Hg2InAs2Se6 in #112 | r²SCAN+rVV10 | average volume per atom 29.2 A^3/atom
ScAl intermetallic in #166 | r2SCAN | average volume per atom 19.6 A^3/atom
CaCu3Al2Ta2O12 in #201 | r2SCAN | average volume per atom 10.0 A^3/atom
ScGe2VSe6 in Fdd2 | r²SCAN+rVV10 | average volume per atom 24.1 A^3/atom
Ta20C16N4H in #1, NSP calculation | r2SCAN | average volume per atom 10.9 A^3/atom
magnesium rhenium nitride MgRe2N4 in #60 | r2SCAN | average volume per atom 10.7 A^3/atom
wurtzite AgBr | r²SCAN+rVV10 | average volume per atom 29.8 A^3/atom [expt.: AgBr (Fm-3m): volume 24.04 Å³/atom (diffraction)]
BaAu2SnSe4 in Pban | r2SCAN | average volume per atom 30.4 A^3/atom
CaCdGe2N4 in #82 | r2SCAN | average volume per atom 13.3 A^3/atom
TaW4Pt7 intermetallic in #5 | r2SCAN | average volume per atom 15.4 A^3/atom
Zn20Al19Sb3As20S18 in #8 | r²SCANh | average volume per atom 21.8 A^3/atom
LiNiAu6 in P4/mmm | r2SCAN | average volume per atom 16.1 A^3/atom
NbTeBr in #12 | r²SCAN+D4 | average volume per atom 26.8 A^3/atom
Bi4Se5S in #8, NSP calculation | r²SCAN+rVV10 | average volume per atom 29.7 A^3/atom
GeSiS3 in P1 | r²SCAN+rVV10 | average volume per atom 24.3 A^3/atom
rubidium chloride Rb2Cl in #164 | r²SCAN+rVV10 | average volume per atom 51.8 A^3/atom
thorium molybdenum oxide ThMo2O8 in #87 | r2SCAN | average volume per atom 19.1 A^3/atom [expt.: ThMo2O8 (Pbca): volume 16.53 Å³/atom (diffraction)]
ZnTeO4 in P2/c | PBEsol | average volume per atom 11.2 A^3/atom
MoGeSi in Cmcm | r2SCAN | average volume per atom 14.2 A^3/atom
Al2Mo3O12 in Ia-3d | r²SCAN+U+rVV10 | average volume per atom 13.8 A^3/atom
magnesium zinc oxide Mg3ZnO4 in #123 | HSE06 | average volume per atom 9.4 A^3/atom
CuGeSiP3 in #9 | r2SCAN | average volume per atom 18.5 A^3/atom
GeSi7 in #121 | HSE06 | average volume per atom 20.4 A^3/atom
SrIBr in #164 | r2SCAN | average volume per atom 43.3 A^3/atom